DFT results

formula  space group  system  functional  result  observed
HCdOCl  P6$_{3}$mc, hexagonal  (11-20) face, 9.1 Å film  DFT (PBEsol)  calculated lowest direct band-gap energy E$_{dir}$ 2.917 eV  -
rutile TiO2  P42/mnm  (101) surface, 12.5 Å film  DFT (PBEsol)  ionization energy 6.6 eV  TiO2 (P42/mnm): ionisation energy = 8 eV ((110) face)
Al$_{3}$N$_{2}$As  P3m1, trigonal  (11-20) face, 4.9 Å film  DFT (PBEsol)  ionization energy 4.7 eV  -
Ba$_{2}$CuO$_{2}$Br  R-3m, rhombohedral  -  DFT (PBEsol)  lattice parameter along the a axis 4.278 angstrom; length of lattice vector c 28.94 angstrom  a = 4.281, c = 29.417 Å
rocksalt HfC  Fm-3m, cubic  (110) face, 9.7 Å film  DFT-LDA  work function Φ 3.8 eV  HfC (Fm-3m): work function = 3.4 eV
Ga$_{4}$AsP$_{3}$  P-43m, cubic  -  PET-OMAD-S (machine-learned potential)  bulk modulus K 74 GPa  -
In$_{2}$AlP$_{3}$  Imm2, orthorhombic  (010) face, 18.2 Å film  RPBE  conduction band minimum below the vacuum level 3.9 eV  -
CaCO  -  (100) slab, about 9 Å thick, with B for the outermost C  DFT-LDA  density of states within about 0.2 eV of the Fermi energy 0.463 states/eV per atom  -